Within PBEsol, In3P2As (I-4m2) is found to have a C33 of 90.45 GPa, a C44 of 40.69 GPa, a Poisson's ratio from the Hill-averaged bulk and shear moduli of 0.294, a Vickers hardness (empirical model) of 4.634 GPa, a speed of sound (longitudinal, polycrystalline) of 4.543 km s⁻¹ and a shear sound speed (polycrystalline) of 2.455 km s⁻¹. Within PBE, a neutral Bi vacancy in YbMg2Bi2 (P-3m1) (under -1.2% of biaxial strain in the (0001) plane, 30-atom cell) is found to have a mean radial shift ⟨Δr⟩ of the defect's first neighbours (negative if inward) of -0.132 angstrom and a largest displacement of a host atom of 0.423 angstrom. Within r²SCAN, the Si2N2O(0 1 0) surface (Cmc21) (8.3 Å thick) is found to have a ⟨dNN⟩ of 1.641 angstrom, a vertical distance between the film's topmost and bottommost nuclei of 6.937 angstrom and a minimum atomic pair distance r_min of 1.600 angstrom. Fe7Pd (Im-3m) was studied in WC, where its total magnetic moment per atom equals 2.30 μB/atom. L12 AgPt3 (Pm-3m) was studied in rev-vdW-DF2, where its shear sound speed (polycrystalline) equals 1.958 km s⁻¹ and its Debye temperature ΘD from the average sound velocity equals 261.4 K. Experiment gives InAs (wurtzite, P63mc) a band gap of 0.44 eV (nanostructure, 300 K, polarized photocurrent spectroscopy). wurtzite InAs (P63mc) was studied in r²SCAN (remark: doubtful: the gap is so narrow that the bands may be crossed or inverted), where its calculated smallest valence-to-conduction band gap at the same k-point equals 0.136 eV. the HfTiN2(1 1 0) surface (P4/mmm) (6.6 Å thick) was studied in PBE, where its density of electronic states g(E) within roughly 0.2 eV on either side of the Fermi level equals 0.420 states/eV per atom. A sheet of VSSe (P63mc) (1 layer) was studied in MACE-MPA-0 (machine-learned potential) (remark: doubtful: it includes the strain energy of another functional's geometry), where its ΔHf equals -0.79 eV/atom. When LiC (Immm) is measured, the volume is 11.99 Å³/atom (diffraction). Within PET-OMAD-S (machine-learned potential), LiC (Immm) is found to have an average volume per atom of 11.4 Å3/atom. Within PBEsol, a neutral F_{i} center in Sc2InN3 (P-3m1) (24-site supercell, all Δμ = 0 relative to the elemental phases) is found to have a formation energy E_f of 1.13 eV. A neutral V_{Ti} center (site 2 of 2) in ZrTi3O8 (C222) (36-site supercell, all Δμ = 0 relative to the elemental phases) was studied in PBEsol, where its formation energy E_f equals 15.61 eV. Within AM05, a neutral V_{Al} center (site 4 of 4) in InAl4Sb5 (P1) (30-atom supercell) (remark: doubtful) is found to have a cell spin magnetic moment of 0.000 μ_B and a maximum local spin moment of 0.000 μ_B. Within PBEsol, a C_{N} center (site 1 of 3) in Ga4Al2N3P3 (P3m1) (x_C = 16.7%) is found to have an a of 3.458 angstrom, a cell length c of 17.61 angstrom, an average distance from the dopant site to its 4 nearest neighbors of 2.029 angstrom and a ΔV/V (per-atom volumes) of 0.428 %. Within PBEsol, the Cs2SiF6(1 1 0) surface (Fm-3m) (9.4 Å thick) is found to have a conduction band minimum below the vacuum level of 1.35 eV. Within PBE0@PBE, a sheet of InAlSSe (remark: doubtful) is found to have a conduction band minimum below the vacuum level of 2.94 eV. Within r2SCAN+rVV10, a neutral V_{N} center (next to 3 Hf and 3 Zr) in Hf3Zr2N5 (C2/m) (30-atom supercell) is found to have a density of electronic states g(E) within roughly 0.4 eV on either side of the Fermi level of 0.311 states/eV per atom. Within LAK, Si4GeSn3 (P2) is found to have a density of electronic states g(E) within roughly 0.4 eV on either side of the Fermi level of 0.025 states/eV per atom. Within PBEsol, a neutral Sb vacancy in SrHfSb2 (R-3m) (28-atom cell) is found to have a density of electronic states g(E) within roughly 0.4 eV on either side of the Fermi level of 0.382 states/eV per atom. An isolated sheet of ZrSeTe (P3m1) (2L) was studied in optB86b-vdW, where its density of electronic states g(E) within roughly 0.2 eV on either side of the Fermi level equals 0.256 states/eV per atom. the C(10-11) surface (R-3) (3.9 Å layer with hydrogen surface passivation) was studied in PBE, where its ionization potential equals 4.71 eV. As measured, HfC (Fm-3m) has a formation enthalpy of -227 kJ/mol, or -1.176 eV/atom (298 K, combustion calorimetry). Within LDA, rocksalt HfC (Fm-3m) (remark: doubtful: it includes the strain energy of another functional's geometry) is found to have a ΔHf of -1.01 eV/atom. Within PBE, a Bi_{Cd} center (site 3 of 6) in Cd6S5Se (P3m1) (on 1 of 18 sublattice sites) is found to have an a of 4.243 angstrom, a cell length c of 21.03 angstrom, an average distance from the dopant site to its 4 nearest neighbors of 2.819 angstrom and a ΔV/V (per-atom volumes) of 2.337 %. The (001) surface of Li2PtF6 (P42/mnm) (4.6 Å film) was studied in LDA, where its E_surf equals 0.60 J m-2. In the lab, Au (fcc, Fm-3m) shows a mean surface energy of 1.4 J/m². the fcc Au(1 1 1) surface (14.1 Å thick) was studied in PBEsol, where its E_surf equals 0.99 J m-2. A Ti_{Y} center in YC2 (Immm) ((100)-oriented, in-plane biaxial strain of +1%, 1 of 8 sites doped) was studied in PBE, where its substitutional energy equals 1.99 eV. the FeGa3(0 0 1) surface (P42/mnm) (13.1 Å thick) was studied in PBE (remark: doubtful), where its E_surf equals 1.75 J m-2. A (11-20)-cut slab of LiGaS2 (about 8 Å thick, orientation given in the ordered crystal's axes, with selenium in place of the outermost sulfur) was studied in PBEsol, where its conduction band minimum below the vacuum level equals 4.06 eV. Within PBE, Ga3Al2P2As3 (R3m) is found to have a calculated band gap Eg of 0.92 eV. Pd3IrPt2Ge3 (Pm) was studied in revTPSS, where its density of electronic states g(E) within roughly 0.4 eV on either side of the Fermi level equals 0.370 states/eV per atom and its energy relative to the composition-weighted average of PdPtGe and PdIrGe in their Pm forms equals 13.96 meV atom⁻¹. Within PBEsol, a N_{S} center (next to 2 Mo and 1 Re) in MoReS2Te2 (Imm2) (on 1 of 8 sublattice sites) is found to have a density of electronic states g(E) within roughly 0.4 eV on either side of the Fermi level of 0.426 states/eV per atom. the GaAl4P5(1 0 0) surface (Imm2) (5.8 Å thick) was studied in PBE, where its E_surf equals 0.93 J m-2. Within LDA, a neutral V_{In} center (site 2 of 2) in InGaAlN3 (P3m1) (36-atom supercell) (remark: doubtful: the moment doesn't fit the electron count, so bands are partly filled on this k-mesh) is found to have a calculated maximum gap around the Fermi energy of 0.276 eV and a calculated HOMO-LUMO energy gap ΔEHL of 0.000 eV.